First-principles data

DFT-LDA gives cotunnite-type CaH2 (space group Pnma) a volume of 11.0 Å3/atom. As measured, it has a volume of 12.23 Å³/atom (293 K, diffraction).

r²SCAN+D3(BJ) predicts that monoclinic TiVPtS6 (space group No. 8) has a volume of 18.6 Å3/atom.